When SnAuSc (F-43m) is measured, the volume is 22.04 Å³/atom (diffraction).
Q: What does LDA give for half-Heusler SnAuSc?
A: The cell volume per atom is 21.4 Å³ per atom.

In the lab, unstrained SiC (3C, F-43m) shows a hole mass of 0.45 m_e.
Task: estimate the rSCAN result for β-SiC (+1.6% uniaxial strain parallel to [110]).
Answer: reciprocal of the direction-averaged inverse hole effective mass 0.478 m_0, total energy per atom referenced to zero strain 3.907 meV/atom and σ (uniaxial, tension positive) 7.581 GPa

In experiments on unstrained LiCl (Fm-3m), the band gap is 9.4 eV.
Q: What does r²SCAN give for rock-salt LiCl (+3% (110) biaxial strain)?
A: The computed minimum direct band gap is 7.020 eV.

Task: estimate the PBEsol result for ordered AlP0.5As0.5 [P-4m2].
Answer: bulk modulus K 79 GPa

Task: estimate the PBEsol result for LiPN2 [I-42d] (-1% uniaxial strain parallel to [100]).
Answer: computed E_g 3.64 eV

Q: What does PBE+D3(BJ) give for 2H-SnS2 [P-3m1] (-0.75% uniaxial strain along [1-100])?
A: The shear modulus (VRH average) is 23.53 GPa, the Hill-averaged Young's modulus is 58.26 GPa, the total energy per atom referenced to zero strain is 0.504 meV/atom, the σ (uniaxial, tension positive) is -0.879 GPa and the isotropic Poisson ratio (VRH) is 0.238.

Task: estimate the PBEsol result for ScNi2Si2 [I4/mmm].
Answer: enthalpy of formation -0.86 eV/atom

Task: estimate the PET-OMat-S (machine-learned potential) result for the gallium aluminum nitride GaAl2N3 [I4/mmm] (+1% uniaxial strain parallel to [100]).
Answer: average lattice thermal conductivity at 300 K 18.34 W/(m K), κ_lat ⊥ c at 300 K 20.21 W/(m K), κ_L along the c axis at 300 K 14.60 W/(m K) and isotopically pure lattice thermal conductivity κ_pure at 300 K, averaged over x, y and z 18.43 W/(m K)

Q: What does PBEsol give for the zirconium scandium boride ZrSc2B6 [R-3m]?
A: The electronic DOS in a window of about ±0.4 eV centered on the Fermi energy is 0.255 states/eV per atom, the shear modulus (VRH average) is 220.2 GPa, the Hill-averaged Young's modulus is 493.7 GPa, the largest normal-mode wavenumber at the simulation cell's Brillouin-zone center is 813.1 1/cm, the ΔH_mix relative to ZrB2 (P6/mmm) and ScB2 (P6/mmm) is -0.195 meV/atom and the isotropic Poisson ratio (VRH) is 0.121.

Task: estimate the PBEsol result for the hafnium tungsten aluminum carbide Hf3WAl2C2 [P3m1] (remark: without LO-TO splitting).
Answer: maximum zone-center phonon frequency (no LO-TO splitting) 649 1/cm

Task: estimate the PBEsol result for face-centered cubic Li.
Answer: electronic DOS in a window of about ±0.4 eV centered on the Fermi energy 0.515 states/eV per atom and largest normal-mode wavenumber at the simulation cell's Brillouin-zone center 350.0 1/cm

Task: estimate the PBEsol result for ordered Mg0.5Hg0.5S [P-4m2] (+1% (001) biaxial strain).
Answer: a-axis lattice constant 4.153 Å, c-axis lattice parameter 5.561 Å, crystal density 5.004 g cm⁻³, avg. NN distance r_NN 2.476 Å, shortest S–X distance (X in the first shell) 2.452 Å and longest S–neighbour distance in the first coordination sphere 2.548 Å

Q: What does MS2 give for ordered Si0.5Sn0.5 [P-6m2]?
A: The enthalpy of formation is 0.16 eV/atom.

Experimentally, Al2ZnO4 (Fd-3m) at ambient pressure has a thermal conductivity of 27.3 W/(m K) (ceramic, 97.0% dense, xenon flash).
Task: estimate the PBEsol result for Al2ZnO4 spinel (at 3 GPa).
Answer: lowest ω_opt(Γ) (< 0 if imaginary) 190.5 1/cm, average lattice thermal conductivity at 300 K 30.98 W/(m K) and isotopically pure lattice thermal conductivity κ_pure at 300 K, averaged over x, y and z 31.90 W/(m K)

Q: What does r²SCAN give for the potassium zinc arsenide K4ZnAs2 [R-3m] (remark: doubtful)?
A: The reciprocal of the direction-averaged inverse hole effective mass is 2.287 m_0.

Q: What does CHGNet 0.3.0 (machine-learned potential) give for fluorite-type Ga2Au (+2.4% uniaxial strain parallel to [001])?
A: The total energy per atom referenced to zero strain is 0.341 meV/atom and the σ (uniaxial, tension positive) is 0.136 GPa.

Q: What does PBEsol give for intermetallic AgRu3 [I4/mmm]?
A: The Debye temperature from elastic wave velocities is 453.5 K.

Q: What does r²SCAN give for TaMo2 [I4/mmm]?
A: The electronic DOS in a window of about ±0.2 eV centered on the Fermi energy is 0.403 states/eV per atom, the average Fermi velocity is 8.135 10⁵ m/s, the shear modulus (VRH average) is 115.3 GPa, the Hill-averaged Young's modulus is 300.2 GPa, the elastic stiffness coefficient c11 is 452.3 GPa and the elastic stiffness coefficient c12 is 152.8 GPa.

Task: estimate the PBEsol result for the magnesium zinc oxide MgZn2O3 [I4/mmm] (-2.25% [001] uniaxial strain, lateral dimensions fixed).
Answer: total energy per atom referenced to zero strain 5.408 meV/atom

Task: estimate the PET-OMAD-S (machine-learned potential) result for AlB2-type LuB2 [P6/mmm].
Answer: shear modulus (VRH average) 135.2 GPa, Hill-averaged Young's modulus 323.6 GPa, elastic stiffness coefficient c11 406.8 GPa, elastic stiffness coefficient c12 51.62 GPa, elastic stiffness coefficient c13 122.8 GPa and elastic stiffness coefficient c33 224.3 GPa

In the lab, YAuGe (P63mc) shows a volume of 20.52 Å³/atom (diffraction).
Task: estimate the PET-OMat-S (machine-learned potential) result for the yttrium gold germanide YAuGe [P6_3mc].
Answer: cell volume per atom 21.2 Å³ per atom

Experimentally, Sn (I41/amd) has a volume of 27.06 Å³/atom (298 K, diffraction).
Q: What does PBE give for Sn [Cmce]?
A: The cell volume per atom is 31.7 Å³ per atom.

Q: What does r²SCAN give for L10 TiGa [P4/mmm]?
A: The electronic DOS in a window of about ±0.2 eV centered on the Fermi energy is 0.612 states/eV per atom, the average Fermi velocity is 4.721 10⁵ m/s, the Drude ħω_p (rms average over x, y and z) is 5.037 eV, the ω_p (basal plane) is 5.312 eV, the ħω_p,c is 4.438 eV and the ρ_0λ averaged over transport directions is 9.908 10⁻¹⁶ Ω m².

When BP (F-43m) is measured, the thermal conductivity is 350 W/(m K) (300 K).
Task: estimate the PBEsol result for zinc-blende BP [F-43m].
Answer: average lattice thermal conductivity at 300 K 515.7 W/(m K) and isotopically pure lattice thermal conductivity κ_pure at 300 K, averaged over x, y and z 577.1 W/(m K)